Computed values

In8Sn3 (C2/m) was studied in r2SCAN meta-GGA, where its In 5s contribution to N(E_F) in states per eV per In atom equals 0.12, its In 5p contribution to N(E_F) in states per eV per In atom equals 0.27, its Sn 5s contribution to N(E_F) in states per eV per Sn atom equals 0.079 and its Sn 5p contribution to N(E_F) in states per eV per Sn atom equals 0.43. Within r2SCAN meta-GGA, Nb4Co2In5 (P2/m) is found to have an E_form of -0.07 eV per atom. In experiments on KLiMn2Si4O12 (C2/m), the volume is 11.74 Å³/atom (diffraction). Within r2SCAN+U, norrishite (KLiMn2Si4O12) is found to have a volume of 11.8 Å³ per atom. Within r2SCAN meta-GGA, ZrFeZn (Imma) is found to have a computed band gap of 0.00 eV. Within r2SCAN+rVV10 shifted to the HSE06 gap, C7H4BrN3O2 (P2_1/c) is found to have a refractive index n at 42° from [100] (λ = 589 nm) of 1.54, a refractive index at 589 nm for light polarized along b of 2.14 and a refractive index at 589 nm at 28° to the c axis of 2.72. Within r2SCAN meta-GGA, Sc2Pt4Ga3 (C2/m) is found to have a volume of 16.9 Å³ per atom. Within r2SCAN meta-GGA, CrRuIr2 (P4/mmm) is found to have a shortest Cr–Ir distance of 2.68 angstrom and a shortest Ru–Ir distance of 2.68 angstrom. Within r2SCAN+rVV10, C16H11CdIN2O (P-1) is found to have a B/G of 1.97, a longitudinal sound velocity v_L of 2.77 km/s, a shear sound velocity of 1.52 km/s, an average sound speed v_avg of 1.70 km/s, a θ_D of 224 K and a minimum phonon thermal conductivity of 0.64 W/m·K.